Er3MnCo5 [R-3] by PBE => lattice constant a 7.624 Å, lattice constant c 17.41 Å
ZrSnS4 [P2/m], at 4 GPa by PBE+D3(BJ) => lattice constant a 5.429 Å, lattice constant b 3.587 Å, lattice constant c 6.292 Å, density 4.586 g/cm³, mean distance to the nearest neighbour 2.534 Å, mean distance from the Zr site to its 6 nearest neighbours 2.549 Å
hexagonal W2MoN3 [P-6m2], under uniaxial strain of -2% in the [1-100] direction by PBEsol => lattice constant a 2.808 Å, lattice constant c 8.652 Å, density 14.05 g/cm³, mean distance to the nearest neighbour 2.148 Å, shortest distance from Mo to its first shell of neighbours 2.201 Å, longest distance from Mo to its first shell of neighbours 2.220 Å
tetragonal HgBiO2 [P4mm], 2 GPa by PBE => lattice constant a 3.977 Å, lattice constant c 4.607 Å, density 10.06 g/cm³, mean distance to the nearest neighbour 2.290 Å, shortest distance from Hg to its first shell of neighbours 2.421 Å, longest distance from Hg to its first shell of neighbours 2.421 Å
Pb2STe [C2/m], R-3m order by PBEsol => lattice constant a 7.557 Å, lattice constant b 13.09 Å, lattice constant c 7.548 Å, density 8.125 g/cm³, mean distance to the nearest neighbour 3.034 Å
Cu2NF [P-4m2], -2.4% biaxial strain in the (001) plane by PBE => lattice constant a 2.871 Å, lattice constant c 5.702 Å, density 5.658 g/cm³, mean distance to the nearest neighbour 1.953 Å, shortest distance from Cu to its first shell of neighbours 1.877 Å, longest distance from Cu to its first shell of neighbours 1.877 Å
orthorhombic ordered PbS0.5Se0.5 [Amm2] by rev-vdW-DF2 => lattice constant a 4.388 Å, lattice constant b 4.215 Å, lattice constant c 11.84 Å, density 7.970 g/cm³, mean distance to the nearest neighbour 2.779 Å, shortest distance from Pb to another atom 2.710 Å
monoclinic AlB4N3As2 [Cm] by r2SCAN+D3(BJ) => lattice constant a 7.973 Å, lattice constant b 6.997 Å, lattice constant c 5.021 Å, density 3.267 g/cm³, mean distance to the nearest neighbour 1.589 Å, β of the conventional cell 108.0 °
rhombohedral ordered Ge2.5Si0.5N4 [R-3m], under uniaxial strain of -1.2% in the [1-100] direction by r2SCAN => lattice constant a 5.714 Å, lattice constant c 14.11 Å, density 6.239 g/cm³, mean distance to the nearest neighbour 1.900 Å, shortest distance from Ge to its first shell of neighbours 1.869 Å, longest distance from Ge to its first shell of neighbours 1.991 Å
Sb2Te3, sheet by PBE => lattice constant a 4.312 Å, mean distance to the nearest neighbour 3.053 Å, height between the outermost atoms 7.410 Å, shortest distance from Te to its first shell of neighbours 3.019 Å, longest distance from Te to its first shell of neighbours 3.192 Å
Li2BeSiO4 [Pc] by PBEsol => lattice constant a 4.697 Å, lattice constant b 4.939 Å, lattice constant c 7.689 Å, density 2.704 g/cm³, mean distance to the nearest neighbour 1.714 Å, β of the conventional cell 127.6 ° [experiment: a = 4.702 Å (single crystal, single-crystal X-ray diffraction, on the paper's own axes), density 2.688 g/cm³ (liberite)]
TiWSe5 [Pmn21], at 2.5 GPa by PBE => lattice constant a 4.572 Å, lattice constant b 5.943 Å, lattice constant c 14.85 Å, density 5.157 g/cm³, mean distance to the nearest neighbour 2.328 Å, mean distance from the Ti site to its 6 nearest neighbours 2.684 Å
tetragonal TbFe4As2 [P42/mnm] by PBE => lattice constant a 7.265 Å, lattice constant c 3.841 Å
tetragonal MoSiC2 [P-4m2] by PBE => lattice constant a 3.140 Å, lattice constant c 4.810 Å, density 5.183 g/cm³, mean distance to the nearest neighbour 1.947 Å, shortest distance from Mo to its first shell of neighbours 2.045 Å, longest distance from Mo to its first shell of neighbours 2.045 Å
hexagonal SnFe3Ge2 [P-6m2], spin-paired calculation by PBEsol => lattice constant a 4.989 Å, lattice constant c 4.119 Å, density 8.070 g/cm³, mean distance to the nearest neighbour 2.460 Å
orthorhombic Fe2CoPd [Cmmm], -1% (010) biaxial strain by PBEsol => lattice constant a 5.472 Å, lattice constant b 13.17 Å, lattice constant c 2.674 Å, density 9.546 g/cm³, mean distance to the nearest neighbour 2.432 Å, shortest distance from Fe to its first shell of neighbours 2.254 Å
monoclinic NaTlNiO2 [P21/c] by PBE+U => lattice constant a 8.457 Å, lattice constant b 5.942 Å, lattice constant c 6.135 Å, β of the conventional cell 103.3 °
monoclinic CsCrP2Te7 [C2] by PBE => lattice constant a 10.21 Å, lattice constant b 11.17 Å, lattice constant c 7.791 Å, density 4.280 g/cm³, mean distance to the nearest neighbour 2.666 Å, β of the conventional cell 95.27 °
rock salt PbS by PBEsol => lattice constant a 5.895 Å, density 7.759 g/cm³, mean distance to the nearest neighbour 2.947 Å [experiment: a = 5.935 Å, density 7.57 g/cm³ (galena, 295.55 K, natural galena)]
monoclinic ordered Hg0.5Zn0.5Te [C2/m] by rev-vdW-DF2 => lattice constant a 7.746 Å, lattice constant b 4.473 Å, lattice constant c 14.43 Å, density 6.924 g/cm³, mean distance to the nearest neighbour 2.772 Å, β of the conventional cell 90.14 °
rhombohedral ordered In0.5Ga0.5Bi [R3m], -1.6% (0001) biaxial strain by LDA => lattice constant a 4.491 Å, lattice constant c 22.72 Å, density 7.563 g/cm³, mean distance to the nearest neighbour 2.744 Å, shortest distance from In to its first shell of neighbours 2.827 Å, longest distance from In to its first shell of neighbours 2.872 Å
MgZnSSe [Pmm2], +1% uniaxial strain along [001] by PBE => lattice constant a 4.006 Å, lattice constant b 4.040 Å, lattice constant c 5.786 Å, density 3.559 g/cm³, mean distance to the nearest neighbour 2.437 Å, shortest distance from Mg to its first shell of neighbours 2.469 Å
α-PbO2 [Pbcn] by PBEsol => lattice constant a 5.084 Å, lattice constant b 5.930 Å, lattice constant c 5.484 Å, density 9.609 g/cm³, mean distance to the nearest neighbour 2.149 Å [experiment: a = 4.947, b = 5.951, c = 5.497 Å (diffraction, on the paper's own axes), density 9.8 g/cm³ (α, columbite, X-ray density)]
pyrochlore Bi2Sn2O7, 1.5 GPa by PBEsol => lattice constant a 10.60 Å, density 8.564 g/cm³, mean distance to the nearest neighbour 2.130 Å, shortest distance from O to its first shell of neighbours 2.068 Å, longest distance from O to its first shell of neighbours 2.295 Å, change in volume -0.869 %
CsCu2Br3 [Cmcm], -2.4% biaxial strain in the (001) plane by PBE => lattice constant a 10.41 Å, lattice constant b 13.39 Å, lattice constant c 5.442 Å, density 4.375 g/cm³, mean distance to the nearest neighbour 2.669 Å, shortest distance from Cs to its first shell of neighbours 3.688 Å [experiment: CsCu2Br3 (Cmcm): a = 9.871, b = 12.348, c = 5.813 Å (diffraction, on the paper's own axes)]
tetragonal Ba2FeNbO6 [P4/mmm] by PBEsol (remark: not the ground state) => lattice constant a 3.984 Å, lattice constant c 8.203 Å, density 6.623 g/cm³, mean distance to the nearest neighbour 2.132 Å
tetragonal ordered Co2Hf0.5Zr0.5Si2 [P4/mmm], under uniaxial strain of +2.4% in the [110] direction by r2SCAN => lattice constant a 3.748 Å, lattice constant c 9.493 Å, density 7.697 g/cm³, mean distance to the nearest neighbour 2.353 Å, shortest distance from Hf to its first shell of neighbours 2.860 Å, longest distance from Hf to its first shell of neighbours 3.008 Å
Zr2Ni2Ge3Si [Pm] by LDA => lattice constant a 5.338 Å, lattice constant b 3.850 Å, lattice constant c 5.831 Å, density 7.579 g/cm³, mean distance to the nearest neighbour 2.448 Å, β of the conventional cell 93.88 °
pyrite-type PdSe2 by r2SCAN => lattice constant a 6.237 Å, density 7.236 g/cm³, mean distance to the nearest neighbour 2.468 Å, shortest distance from Pd to its first shell of neighbours 2.617 Å, longest distance from Pd to its first shell of neighbours 2.617 Å [experiment: PdSe2 (distorted pyrite-type orthorhombic, Pbca): density 6.77 g/cm³]
tetragonal K2NiO2 [I4/mmm], -2.4% (001) biaxial strain by PBEsol => lattice constant a 3.824 Å, lattice constant c 12.79 Å, density 2.999 g/cm³, mean distance to the nearest neighbour 2.099 Å, shortest distance from K to its first shell of neighbours 2.719 Å, longest distance from K to its first shell of neighbours 2.742 Å [experiment: unstrained K2NiO2 (I4/mmm): a = 3.953, c = 12.853 Å]
Zr4WSi5 [R-3m], at 6 GPa by r2SCAN => lattice constant a 3.719 Å, lattice constant c 45.10 Å, density 6.355 g/cm³, mean distance to the nearest neighbour 2.605 Å, shortest distance from Si to its first shell of neighbours 2.483 Å, longest distance from Si to its first shell of neighbours 2.662 Å
orthorhombic CaCoTlIn3 [Pmma] by PBE => lattice constant a 8.775 Å, lattice constant b 4.255 Å, lattice constant c 7.538 Å